Simulation summary

| compound | symmetry | case | method | remark | result | expt. |
|---|---|---|---|---|---|---|
| Ni₃Cu₃Sn₂ | Amm2, orthorhombic | -3% biaxial strain parallel to (001) | PBE | - | lattice parameter a 4.185 Å; unit-cell parameter b 5.285 Å; c 9.705 Å; D_calc 9.348 g/cm³; nearest-neighbor distance averaged over all atoms 2.563 Å; minimum distance from Sn to its nearest neighbors 2.617 Å | - |
| tetragonal HfH₂ | - | - | PBEsol | - | elastic Debye temperature θD 283.8 K | - |
| ordered Sn₀.₅Si₀.₅O₂ | C2, monoclinic | - | HSE06@PBE | - | theoretical direct band gap 4.955 eV | - |
| Co₃Cu₂ | C2/m, monoclinic | - | AM05 | - | theoretical E_gap 0.0 eV | - |
| BaSnS₂ | P2₁/c, monoclinic | +1% strain applied along the [010] axis | r²SCAN+rVV10 | - | average volume per atom 29 Å^3/atom | unstrained BaSnS2 (P21/c): volume = 28.57 Å³/atom (diffraction) |
| Zn₆S₅Se | P3m1, trigonal | - | r2SCAN | - | theoretical direct band gap 2.222 eV | - |
| Ag3Zn | Pm-3m | on the lattice of Hg3Zn | PBEsol | doubtful | average Fermi velocity 10.43 10⁵ m/s | - |
| Mg₂PdAl | F4̄3m, cubic | - | PBEsol | - | compression modulus 88 GPa | - |